Calculated properties

With DFT-PBEsol, we obtain for cubic cobalt in #225 a magnetization M of 1.58 μB per atom. When it is measured, the saturation moment per atom is 1.7 μB (fcc, approximate value).
Calculations on tetragonal ordered Cd0.5Zn0.5S in #115 (-0.5% equibiaxial strain in (110)) with DFT-PBE yield a V/N of 22.9 Å3/atom.
With DFT-PBE, we obtain for monoclinic Sn3GeSi2N8 in #6 (+1% equibiaxial strain in (001)) a longest center-to-vertex distance in the Si coordination polyhedron of 1.860 Å and a lattice strain perpendicular to the (001) planes of -0.771 %.
Calculations on α-tin in #227 with DFT (LDA) yield an electronic DOS g(EF) of 0.053 states/eV per atom.
With DFT-PBEsol, we obtain for LiAlNb2O6 in Pmm2 (at 8 GPa) an electronic density of states near the Fermi level (within about 0.2 eV) of 0.396 states/eV per atom.
Calculations on FeGe2 in Fmmm with DFT-PBEsol yield a longest center-to-vertex distance in the Ge coordination polyhedron of 3.118 Å.
With PET-OMAD-S (machine-learned potential), we obtain for tetragonal Cs-Mg-Sn compound Cs2Mg5Sn3 in #139 a modulus of rigidity (Hill average) of 12.79 GPa, a VRH Young's modulus of 31.77 GPa, an elastic tensor component C11 of 47.34 GPa, an elastic tensor component C12 of 1.79 GPa, an elastic tensor component C13 of 15.47 GPa and an elastic tensor component C33 of 25.97 GPa.
Calculations on monoclinic yttrium scandium gallium nitride (Y6ScGaN8) in #12 with DFT (LDA) yield a V/N of 13.0 Å3/atom.
Calculations on rhombohedral Be2KBO3F2 in #155 (P = 5 GPa) with PET-OMat-S (machine-learned potential) yield a V/N of 10.6 Å3/atom. Experimentally, Be2KBO3F2 (R32) at ambient pressure has a volume of 11.78 Å³/atom (diffraction).
With PBE+SOC, we obtain for cubic mercuric sulfate in #216 (P = 8 GPa) a calculated lowest direct band-gap energy E_dir of 3.231 eV.
With DFT-r2SCAN, we obtain for orthorhombic hafnium zirconium titanium oxide (Hf2ZrTiO8) in #21 a me* of 0.97 m0.
Calculations on Mn2PI in R-3m with PET-OMat-S (machine-learned potential) (remark: not the ground state) yield an enthalpy of formation of -0.16 eV/atom.
Calculations on cubic Nb-Mo compound NbMo3 in #221 with MACE-MPA-0 (machine-learned potential) (remark: doubtful: the cell is unstable against strain in DFT) yield an elastic tensor component C11 of 65.95 GPa, an elastic tensor component C12 of 262.4 GPa and an elastic tensor component C44 of -59.36 GPa.
With RPBE, we obtain for orthorhombic Zn5SSe3Te in #44 a V/N of 25.9 Å3/atom.
Calculations on hexagonal pentatitanium trisilicide with WC (remark: doubtful: it includes the strain energy of another functional's geometry) yield an enthalpy of formation of -0.81 eV/atom. Experimentally, it has a formation enthalpy of -138 kcal/mol (298 K).
Calculations on alpha-molybdenum disilicide (+1.2% strain applied along the [001] axis) with DFT-PBE yield a V/N of 13.7 Å3/atom. As measured, unstrained MoSi2 (I4/mmm) has a volume of 13.42 Å³/atom (diffraction).
With DFT-PBEsol, we obtain for tetragonal cadmium manganese telluride (CdMnTe2) in #122 (remark: not the ground state) a V/N of 32.2 Å3/atom.
Calculations on orthorhombic sodium silver telluride (NaAgTe) in #62 (P = 8 GPa) with DFT-r2SCAN yield a length of lattice vector a of 7.284 Å, a b-axis lattice constant of 4.358 Å, a c-axis lattice parameter of 8.174 Å, a mass density of 6.617 g/cm3, an average nearest-neighbor distance ⟨dNN⟩ of 2.831 Å and an average of the 9 shortest interatomic distances from the Te site of 2.938 Å.
With DFT-PBEsol, we obtain for Ta3Nb4C7 in C2/m an average of the 6 shortest interatomic distances from the C site of 2.223 Å.
Calculations on RuNiCuAl in P4mm (+1% uniaxial strain along [001]) with DFT-PBEsol (remark: doubtful) yield a tension-positive uniaxial stress of 1.255 GPa.
Calculations on 2H delafossite copper(I) aluminate with DFT-PBEsol yield a modulus of rigidity (Hill average) of 82.24 GPa, a VRH Young's modulus of 214.4 GPa, an elastic tensor component C11 of 301.1 GPa, an elastic tensor component C12 of 76.93 GPa and an elastic tensor component C13 of 94.33 GPa.
Calculations on quartz (silicon dioxide) in #152 (+3% equibiaxial strain in (11-20)) with PET-OMat-S (machine-learned potential) yield an energy difference ΔE with respect to the unstrained lattice of 7.735 meV atom⁻¹ and a half-trace of the in-plane stress tensor (compression negative) of 3.197 GPa.
With DFT-PBE, we obtain for tetragonal Fe-Co-Pt compound Fe2Co3Pt3 in #99 (fixed Fe2Co3Ni3 cell) an electronic density of states near the Fermi level (within about 0.2 eV) of 0.865 states/eV per atom, a spin polarisation of the electronic states near the Fermi level of 0.64 % and a largest single-site spin moment (m_max) of 2.587 Bohr magnetons.
Calculations on hexagonal cadmium(II) sulfide in #186 (+0.5% equibiaxial strain in (10-10)) with DFT-PBE yield a me* of 0.12 m0. Experimentally, unstrained CdS (phase not stated) has an electron mass of 0.2 m_e (isotropic).
Calculations on rhombohedral AlB2P3 in #155 with DFT-PBE yield an enthalpy of formation of 0.10 eV/atom.
With DFT-PBE, we obtain for cubic cesium cadmium fluoride in #221 (fixed CsPbF3 cell) a calculated lowest direct band-gap energy E_dir of 3.570 eV.
Calculations on a sheet of indium gallium selenide (In5GaSe6) (both in-plane lattice constants changed by +3%) with r2SCAN+rVV10 yield a CBM depth below vacuum of 4.50 eV.
Calculations on trigonal Al3AsSb2 in #156 with DFT (LDA) yield a me* of 0.11 m0.
With PW91, we obtain for tetragonal K2SbNbO6 in #123 (-2.4% equibiaxial strain in (001)) an energy difference ΔE with respect to the unstrained lattice of 20.93 meV atom⁻¹ and a half-trace of the in-plane stress tensor (compression negative) of -11.07 GPa.
Calculations on trigonal ordered Mg0.5Zn0.5O in #156 with HSE06@PBE yield a calculated band-gap energy of 3.70 eV. When Mg0.5Zn0.5O (alloy, P63mc) is measured, the band gap is 4.5 eV (film).
With rev-vdW-DF2, we obtain for hexagonal diamond (carbon) a mass density of 3.491 g/cm3, an average nearest-neighbor distance ⟨dNN⟩ of 1.542 Å, a length of lattice vector a of 2.512 Å, a c-axis lattice parameter of 4.183 Å and a minimum distance from C to any other atom of 1.542 Å. Experimentally, it has a = 2.49, c = 4.144 Å (diffraction). Experimentally, C (fcc) has a density of 3.515 g/cm³.
Calculations on rhombohedral ordered Zr0.5Hf0.5O2 in #166 (fixed ZrTiO4 cell) with DFT-PBEsol yield a modulus of rigidity (Hill average) of 133.2 GPa, a VRH Young's modulus of 355.5 GPa, an elastic tensor component C11 of 526.6 GPa, an elastic tensor component C13 of 305.5 GPa and an elastic tensor component C33 of 469.6 GPa.